Computed values

L10 NiFe(1 1 0) slab (#123), 10.5 Å thick; r²SCAN (remark: doubtful); electron spin polarization in an energy window around E_F: -66.93 %
trigonal PdNi2(10-10) slab (#164), 11.4 Å thick; GGA-PBE; electron spin polarization in an energy window around E_F: -76.14 %
MgCo3O4 (C2/m), (100) surface, 9.5 Å film; GGA-PBEsol (remark: not the ground state; doubtful); electron spin polarization in an energy window around E_F: -92.13 %
tetragonal CeNi2GaAs (#107), neutral missing Ce atom (v_Ce), 25-atom supercell; GGA-PBEsol; electron spin polarization in an energy window around E_F: 18.41 %; total spin magnetic moment of the cell: 1.184 μB; max. atomic spin moment m_s: 0.271 μB
tetragonal FeS, Sb incorporated on the Fe sublattice (Sb_Fe), 1 of 16 replaced; rVV10 (remark: doubtful); electron spin polarization in an energy window around E_F: -4.73 %; total spin magnetic moment of the cell: 2.699 μB; max. atomic spin moment m_s: 1.789 μB
L10 FePt(1 1 0) slab, 5.7 Å thick; GGA-PBEsol (remark: doubtful); electron spin polarization in an energy window around E_F: -49.15 %
tetragonal Mn2NiAu(1 1 0) slab (#123), 6.3 Å thick; LDA (remark: doubtful); electron spin polarization in an energy window around E_F: -42.56 %
cubic Co(0 0 1) slab (#227), 6.0 Å thick; GGA-PBE; electron spin polarization in an energy window around E_F: -72.35 %; max. atomic spin moment m_s: 1.896 μB
corundum V2O3(0001) slab (#167), 4.7 Å thick; r²SCAN+D3(BJ)-ATM (remark: doubtful: the result may owe much to the strain of another method's geometry); electron spin polarization in an energy window around E_F: 100 %; max. atomic spin moment m_s: 1.438 μB
CoPt, (001) film, about 9 Å thick ({10-10} on the underlying hexagonal axes), with Si for the outermost Pt; GGA-PBEsol; electron spin polarization in an energy window around E_F: -45.66 %
MnGe (P213); GGA-PBEsol; electron spin polarization in an energy window around E_F: 7.22 %; max. atomic spin moment m_s: 1.908 μB; vs experiment: ordered moment = 1.83 μB (B20 cubic, for Mn, 10 K, neutron powder diffraction)
monoclinic ordered TiCl1.5I1.5 (#6); PBE+D2 (remark: doubtful); electron spin polarization in an energy window around E_F: 16.59 %
trigonal HfTaCr4N6 (#156), Ru incorporated on the Cr sublattice (Ru_Cr) (site 2 of 4), dopant: Ru, 25%; GGA-PBE (remark: not the ground state); electron spin polarization in an energy window around E_F: 15.16 %; max. atomic spin moment m_s: 1.893 μB
cubic Co3Cu(1 1 1) slab (#221), 4.1 Å thick; PW91 (remark: doubtful); electron spin polarization in an energy window around E_F: -57.38 %
Fe2CoPd (P4/mmm), (110) surface, 5.8 Å film; GGA-PBE (remark: doubtful); electron spin polarization in an energy window around E_F: -65.39 %
L12 Ni3Fe (Pm-3m), neutral Fe vacancy, 32-atom cell; LDA; electron spin polarization in an energy window around E_F: -44.11 %; total spin magnetic moment of the cell: 33.45 μB; max. atomic spin moment m_s: 2.699 μB